Simulation summary

Ag9InAl2 [P4/mmm, no. 123] | r²SCAN | bulk modulus: 103 GPa
anhydrite (CaSO4) [Cmcm] | r²SCAN | bulk modulus: 69 GPa [measured: bulk modulus 54.9 GPa (295 K, Voigt-Reuss-Hill average of measured elastic constants)]
Cu2RhF6 [Pnnm, no. 58] | r²SCAN | bulk modulus: 47 GPa
TiS [P-6m2, no. 187] | r²SCAN | bulk modulus: 149 GPa
CaCuSb [P63/mmc, no. 194] | r²SCAN | bulk modulus: 58 GPa
WMoMn4 [F-43m, no. 216] | r²SCAN | bulk modulus: 131 GPa
Ti2WSn [P4/mmm, no. 123] | r²SCAN | bulk modulus: 157 GPa
NiTi(PO4)2 [R3] | r2SCAN+U | bulk modulus: 143 GPa
SrY2Te4 [P2/m, no. 10] | r2SCAN+rVV10 | bulk modulus: 34 GPa
Zr2Cu2In [Cmmm, no. 65] | r²SCAN | bulk modulus: 113 GPa
La3IrGa3Sn2 [P-62m, no. 189] | r²SCAN | bulk modulus: 62 GPa
Sc6Ru5Ir [Immm] | r²SCAN | bulk modulus: 157 GPa
Au3SnBi2 [Cmcm, no. 63] | r2SCAN+rVV10 | bulk modulus: 91 GPa
Sr5Mg4Zn [P4/mmm] | r²SCAN | bulk modulus: 22 GPa
BiMgO(AsO4) [P-1, no. 2] | r²SCAN | bulk modulus: 70 GPa
Mg14HfSn [Amm2, no. 38] | r²SCAN | bulk modulus: 46 GPa
τ-boride Ni21B6Sb2 | r²SCAN | bulk modulus: 233 GPa
CrMnCoSi [F-43m, no. 216] | r²SCAN | bulk modulus: 145 GPa
Rb2MnU3O11 [R-3c] | r2SCAN+U | bulk modulus: 106 GPa
Ba2Co2F11 [P32, no. 145] | r2SCAN+U | bulk modulus: 15 GPa
Mg2Cu [Fddd, no. 70] | r²SCAN | bulk modulus: 62 GPa
MgW2O6 [Pmn21, no. 31] | r2SCAN+U | bulk modulus: 141 GPa
Zr3NbC4 [Cmmm] | r²SCAN | bulk modulus: 251 GPa
rock-salt BaSe [Fm-3m, no. 225] | r2SCAN+rVV10 | bulk modulus: 41 GPa [measured: bulk modulus 36 GPa (NaCl type, mean cation polyhedral modulus, equals crystal's by symmetry)]
HfZn [Pm-3m] | r²SCAN | bulk modulus: 126 GPa
Nb9Ni4Ge [I4/mcm, no. 140] | r²SCAN | bulk modulus: 198 GPa
C5H6AgN3O2 [Fdd2, no. 43] | r2SCAN+rVV10 | bulk modulus: 23 GPa
LaCoSn5 [P4/mmm, no. 123] | r²SCAN | bulk modulus: 63 GPa
YZrCu2Ga2 [P-6m2, no. 187] | r²SCAN | bulk modulus: 104 GPa
Na2MnF5 [P21/c] | r2SCAN+U | bulk modulus: 44 GPa
SnNbSe2 [P-6m2, no. 187] | r²SCAN | bulk modulus: 65 GPa
Sc2AsTe [R-3m, no. 166] | r²SCAN | bulk modulus: 78 GPa